DFT results

SnSe$_2$ in Pa-3, no. 205 by GGA-PBE → density 5.884 g cm⁻³, mean nearest-neighbour distance 2.781 Å, cell parameter a 6.784 Å, average distance from the Se site to its 3 nearest neighbors 2.781 Å [lab value: SnSe2 (trigonal, P-3m1): density 6.01 g/cm³]
Sn$_2$CGe in P-4m2, no. 115 by GGA-PBEsol → density 6.176 g cm⁻³, mean nearest-neighbour distance 2.351 Å, cell parameter a 3.910 Å, c lattice constant 5.665 Å, average distance from the Sn site to its 2 nearest neighbors 2.280 Å
BaTaO$_3$ in P6$_3$/mmc, no. 194 by GGA-PBEsol → density 8.449 g cm⁻³, mean nearest-neighbour distance 2.225 Å, cell parameter a 5.941 Å, c lattice constant 9.421 Å, average distance from the Ta site to its 6 nearest neighbors 2.053 Å
BaAl$_2$HfO$_6$ in R32, no. 155 by GGA-PBE → density 6.912 g cm⁻³, mean nearest-neighbour distance 2.016 Å, cell parameter a 5.401 Å, c lattice constant 13.29 Å, average distance from the Hf site to its 3 nearest neighbors 2.068 Å
CoAg3 in P-6m2 by GGA-PBE → density 9.790 g cm⁻³, mean nearest-neighbour distance 2.766 Å, cell parameter a 2.826 Å, c lattice constant 9.383 Å, average distance from the Ag site to its 12 nearest neighbors 2.861 Å
GeSnO2 in P4mm by rev-vdW-DF2 → density 5.790 g cm⁻³, mean nearest-neighbour distance 2.136 Å, cell parameter a 3.724 Å, c lattice constant 4.619 Å, average distance from the Ge site to its 4 nearest neighbors 2.106 Å
SnMgO$_2$ in P4mm, no. 99 by PBE+D3(BJ) → density 4.227 g cm⁻³, mean nearest-neighbour distance 2.056 Å, cell parameter a 3.864 Å, c lattice constant 4.604 Å, average distance from the Mg site to its 4 nearest neighbors 2.002 Å
WVN$_2$ in Pmm2, no. 25 by r²SCAN → density 11.56 g cm⁻³, mean nearest-neighbour distance 2.119 Å, cell parameter a 2.761 Å, cell length b 2.817 Å, c lattice constant 4.853 Å, average distance from the W site to its 6 nearest neighbors 2.144 Å
Nb$_4$N$_5$ in I4/m, no. 87 by GGA-PBE → density 7.203 g cm⁻³, mean nearest-neighbour distance 2.117 Å, cell parameter a 6.886 Å, c lattice constant 4.294 Å, average distance from the Nb site to its 6 nearest neighbors 2.167 Å [lab value: a = 6.853, c = 4.27 Å (powder)]
ZnSnO$_2$ in P4mm, no. 99 by rev-vdW-DF2 → density 5.195 g cm⁻³, mean nearest-neighbour distance 2.072 Å, cell parameter a 3.882 Å, c lattice constant 4.583 Å, average distance from the Zn site to its 4 nearest neighbors 2.017 Å
Ge3Hf3N8 in Pm by LDA → density 7.396 g cm⁻³, mean nearest-neighbour distance 1.897 Å, cell parameter a 8.036 Å, cell length b 3.255 Å, c lattice constant 8.155 Å, cell angle beta (conventional cell) 114.4 deg
ScCN in C2/m, no. 12 by r²SCAN → density 3.368 g cm⁻³, mean nearest-neighbour distance 1.629 Å, cell parameter a 6.148 Å, cell length b 3.454 Å, c lattice constant 6.603 Å, cell angle beta (conventional cell) 93.41 deg